Calculated properties

[r2SCAN] La31Bi in Pm-3m: V/N = 36.3 Å3/atom
[r2SCAN+rVV10] AuInSe2 in I-42m: V/N = 27.7 Å3/atom
[r2SCAN] Mn5Si3-type Zr5Si3: V/N = 19.3 Å3/atom [experiment: volume 18.71 Å³/atom (diffraction)]
[r2SCAN] ZrMn6Ge6 in P6/mmm: V/N = 14.2 Å3/atom [experiment: volume 14.27 Å³/atom (diffraction)]
[HSE06] CsBi5S8 in C2/m: V/N = 29.6 Å3/atom
[r2SCAN] ScFeCo2 in R-3m: V/N = 13.6 Å3/atom
[r2SCAN] In31ZrN32 in Pm-3m: V/N = 12.7 Å3/atom
[r2SCAN] BaCaAlF7 in P2/c: V/N = 13.5 Å3/atom [experiment: volume 13.59 Å³/atom (293 K, diffraction)]
[r2SCAN] Bi7GeRu16O48 in P-31m: V/N = 12.3 Å3/atom
[r2SCAN] In2O2(TeO3) in P2_1/c: V/N = 14.7 Å3/atom
[r2SCAN] HfZr5N3 in C2/m: V/N = 16.3 Å3/atom
[r2SCAN+rVV10] Cu2BeSiTe4 in I-4: V/N = 24.8 Å3/atom